We ran HSE06 on the (100) facet of tetragonal MnPdNiGa (space group I-4m2) (7.6 Å film) and found that its E_vac − EF is 4.33 eV.

When the (110) facet of cubic PdNiSb (space group F-43m) (10.4 Å film) is calculated with LDA, the E_vac − EF is 5.00 eV.

We ran PBEsol on the (110) surface of ZrPtPdIn (space group F-43m) (9.3 Å film) and found that its E_vac − EF is 4.10 eV.

When a (110) film of TiTaWAl (about 12 Å thick, with Ag for the outermost Al) is calculated with WC, the E_vac − EF is 4.35 eV.

When the (001) surface of LaNiCu2 (space group P-1) (12.0 Å film) is calculated with GAM, the E_vac − EF is 3.65 eV.

When the (100) facet of tetragonal HfTaAg (space group P4/nmm) (13.5 Å film) is calculated with HSE06, the E_vac − EF is 3.70 eV.

We ran HSE06 on the (11-20) surface of Y2C electride (space group R-3m) (10.7 Å film) and found that its E_vac − EF is 2.73 eV. When Y2C (R-3m) is measured, the work function is 2.9 eV (polycrystal, photoelectron spectroscopy).

When the (11-20) facet of trigonal YScPd2Ga2 (space group P-3m1) (6.6 Å film) is calculated with r2SCAN, the E_vac − EF is 3.97 eV.